SevenNet-0 (machine-learned potential) predicts that Pb3 S3 Se2 Sn2 [R3m, No. 160] (remark: without LO-TO splitting) has a highest phonon wavenumber at q = 0 (without LO–TO splitting) of 215 cm-1.
DFT-LDA predicts that Cu1 Hf1 Rh1 Sn1 [F-43m, No. 216] (remark: without LO-TO splitting) has a highest phonon wavenumber at q = 0 (without LO–TO splitting) of 170 cm-1.
r2SCAN meta-GGA gives Co3 N1 [P-6m2, No. 187] (remark: without LO-TO splitting) a highest phonon wavenumber at q = 0 (without LO–TO splitting) of 555 cm-1.
GAM gives ordered In<sub>0.75</sub>Al<sub>0.25</sub>As<sub>0.5</sub>Sb<sub>0.5</sub> [Pmm2, No. 25] (remark: without LO-TO splitting) a highest phonon wavenumber at q = 0 (without LO–TO splitting) of 298 cm-1.
DFT-LDA gives rock salt GaTe [Fm-3m, No. 225] (ε = -3% along [111], all other strain components zero) (remark: without LO-TO splitting) a highest phonon wavenumber at q = 0 (without LO–TO splitting) of 107 cm-1. Experimentally, unstrained GaTe (monoclinic layered, C2/m) has a highest zone-centre phonon of 283 cm⁻¹ (single crystal, 300 K, micro-Raman).
HSE06+D3(BJ) gives As1 F4 [P1, No. 1] (external pressure of 3 GPa) (remark: without LO-TO splitting) a highest phonon wavenumber at q = 0 (without LO–TO splitting) of 785 cm-1.
rVV10 gives tetradymite-type Sb<sub>2</sub>SeTe<sub>2</sub> (remark: without LO-TO splitting) a highest phonon wavenumber at q = 0 (without LO–TO splitting) of 168 cm-1. In the lab, it shows a highest zone-centre phonon of 168 cm⁻¹ (rhombohedral tetradymite-type, 300 K, polarised micro-Raman).
DFT (PBEsol) gives Ca1 Li2 Na2 P2 [R-3m, No. 166] (remark: without LO-TO splitting) a highest phonon wavenumber at q = 0 (without LO–TO splitting) of 411 cm-1.
PET-OMat-S (machine-learned potential) gives Co2 Mn1 Pd1 [P4mm, No. 99] (external pressure of 6 GPa) (remark: without LO-TO splitting) a highest phonon wavenumber at q = 0 (without LO–TO splitting) of 269 cm-1.
BEEF-vdW gives Mo1 Nb2 Zn1 [P4/mmm, No. 123] (under uniaxial strain of -0.75% in the [110] direction) (remark: without LO-TO splitting) a highest phonon wavenumber at q = 0 (without LO–TO splitting) of 246 cm-1.
HSE06 hybrid DFT gives Ag1 H1 [P6<sub>3</sub>/mmc, No. 194] (remark: without LO-TO splitting) a highest phonon wavenumber at q = 0 (without LO–TO splitting) of 1035 cm-1.
r2SCAN meta-GGA predicts that Al4 N3 P1 [P3m1, No. 156] (external pressure of 12 GPa) (remark: without LO-TO splitting) has a highest phonon wavenumber at q = 0 (without LO–TO splitting) of 831 cm-1.
DFT (PBEsol) predicts that LiNbSeO6 [R3] (remark: doubtful: two programs disagree under PBEsol; without LO-TO splitting) has a highest phonon wavenumber at q = 0 (without LO–TO splitting) of 858 cm-1.
HSE06+D3(BJ) predicts that alpha-AuO<sub>2</sub>F<sub>6</sub> (external pressure of 1 GPa) (remark: without LO-TO splitting) has a highest phonon wavenumber at q = 0 (without LO–TO splitting) of 2014 cm-1.
DFT (PBEsol) gives KNaLiP [R3m] (remark: without LO-TO splitting) a highest phonon wavenumber at q = 0 (without LO–TO splitting) of 339 cm-1.
vdW-DF2 gives F4 N2 Ta1 [P-1, No. 2] (remark: without LO-TO splitting) a highest phonon wavenumber at q = 0 (without LO–TO splitting) of 2410 cm-1.